DFT results

orthorhombic Ta₂NbSi₆ in C222, #21, neutral V_Nb, supercell of 36 atoms by DFT-PBE -> avg. 1NN radial relaxation around the defect (+ outward, − inward) -0.086 Å, maximum atomic displacement in the host lattice 0.155 Å
Hf2TiN3 in P-3m1, neutral Ti vacancy, 48-atom cell, from the pure elements by LAK (remark: doubtful: it includes the strain energy of another functional's geometry) -> formation energy 2.22 eV
SiO2, (0001) film, about 7 Å thick, with Se for the outermost O by PBE0@PBE -> theoretical minimum direct energy gap 4.257 eV
SrB6 in Pm-3m, (110) surface, 11.9 Å film by PBE+D3(BJ) (remark: doubtful: it includes the strain energy of another functional's geometry) -> E_surf 3.22 J/m²
monoclinic Ga₃AlAs₂P₂ in Cm, #8 by DFT-r2SCAN -> volume per atom 21.5 Å³/atom
orthorhombic HfZr₃O₈ in Amm2, #38, neutral V_O (site 4 of 6), supercell of 24 atoms by DFT-PBEsol -> avg. 1NN radial relaxation around the defect (+ outward, − inward) -0.044 Å, maximum atomic displacement in the host lattice 0.097 Å
cubic Y₃ScPt₄Bi₄ in P-43m, #215 by DFT-PBEsol -> Hill shear modulus 46.43 GPa, isotropic Young's modulus in the Voigt–Reuss–Hill (VRH) scheme 120.9 GPa, maximum zone-centre phonon frequency ω_max of the modelled cell 204.1 1/cm, energy of mixing ΔE_mix (reference states: YPtBi and ScPtBi, both in space group F-43m) 5.785 meV/atom, Poisson's ratio (Voigt–Reuss–Hill average) 0.302, longitudinal wave speed c_L in a polycrystal 3.833 km s⁻¹
GaAlN2 in Pmc21, (010) surface, 10.9 Å film by PET-MAD-S 1.6 (machine-learned potential) -> E_surf 1.90 J/m²
monoclinic Mo₃Al₃Si₂Ge in C2, #5 by WC -> theoretical bandgap 0.00 eV
Rb2ZnNiCl6 in P-3, K substituting for Rb, 1 in 6 by DFT-r2SCAN -> lattice constant a 6.989 Å, c lattice constant 5.944 Å, mean distance between the dopant and its 12 nearest neighbours 3.558 Å, ΔV_atom/V_atom -0.707 %
monoclinic W₂MoS₃Se₃ in Cm, #8, 2D sheet, number of layers: 2 by r2SCAN+D3(BJ) (remark: doubtful) -> valence band maximum below the vacuum level 5.07 eV
monoclinic W₂Mo₃ in C2/m, #12 by PET-OMat-S (machine-learned potential) -> volume per atom 15.9 Å³/atom
rhombohedral scandium aluminate (ScAlO₃) in R3c, #161 by SevenNet-0 (machine-learned potential) -> formation enthalpy -3.28 eV/atom
Ba2Pd4Bi3As in I4mm by rVV10 (remark: doubtful: it includes the strain energy of another functional's geometry) -> formation enthalpy -0.50 eV/atom
tetragonal Mg₂SnSiN₄(100) in I-4, #82, 4.7 Å thick film by DFT-PBE -> electron affinity χ 3.68 eV
Fe2Pt2NiPd in P1 by DFT-PBE -> magnetization M 1.27 Bohr magnetons per atom
Bi₃SbTe₆, I_Te (site 3 of 6) in a sheet, substitution level 1/12 by DFT-PBE -> lattice constant a 4.493 Å, lattice constant b 7.679 Å, vertical distance between the top and bottom atoms 7.541 Å, mean distance between the dopant and its 6 nearest neighbours 3.382 Å, areal strain based on area per atom 2.991 %
monoclinic MgCd₅SSe₂Te₃ in Cm, #8 by DFT-PBE -> theoretical bandgap 0.53 eV
rock-salt ScAs in Fm-3m, neutral As vacancy, 32-atom cell by DFT-PBEsol -> N(E) within ~0.4 eV of E_F 0.259 states/eV per atom
hexagonal gallium selenide (GaSe) in P6₃/mmc, #194, (10-10) face, 13.1 Å thick film by DFT-PBEsol -> work function φ 4.88 eV; vs expt.: GaSe (P-6m2): work function 5.2 eV (ultraviolet photoemission in ultrahigh vacuum)
orthorhombic GaAl₂N₃(010) in Imm2, #44, 9.4 Å thick film by HSE06@PBE -> valence band maximum below the vacuum level 6.60 eV
W3Mo in P21/m by EAM (force field) -> volume per atom 15.9 Å³/atom
Ga3AlAs2Bi2 in Cm, (010) surface, 10.8 Å film by PET-MAD-S 1.6+D3(BJ) (machine-learned potential) -> E_surf 0.60 J/m²
RbAuI3 in C2/m, (100) surface, 11.7 Å film by HSE06@PBE -> valence band maximum below the vacuum level 5.59 eV
HfTiN in Cmmm, Pb substituting for Hf, 25% Pb by DFT-r2SCAN -> N(E) within ~0.4 eV of E_F 0.494 states/eV per atom
Cu2InGaO4 in Pnnm by DFT-PBE -> Hill shear modulus 44.91 GPa, isotropic Young's modulus in the Voigt–Reuss–Hill (VRH) scheme 121.0 GPa, Poisson's ratio (Voigt–Reuss–Hill average) 0.347
monoclinic HfZrSi₂(001) in P2₁/c, #14, 12.2 Å thick film by DFT-PBEsol -> N(E) within ~0.2 eV of E_F 0.594 states/eV per atom
antifluorite lithium selenide in Fm-3m, #225, As_Se, substitution level 1/16 by PW91 -> theoretical largest gap near E_F 2.452 eV, theoretical E_LUMO − E_HOMO 0.000 eV
WSeTe, neutral V_Se in a sheet, 36-atom cell, chemical potentials of the pure elements by DFT-PBEsol -> formation energy 3.16 eV
trigonal La₂YLuO₆(11-20) in P3m1, #156, 5.6 Å thick film by SevenNet-0 (machine-learned potential) -> E_surf 1.09 J/m²
hexagonal Mg₂PBr in P-6m2, #187 by DFT-PBEsol -> volume per atom 24.2 Å³/atom
VSnSe4 in P2/m, sheet, 1 layer by DFT-PBE (remark: doubtful) -> max. atomic spin moment m_s 1.210 μ_B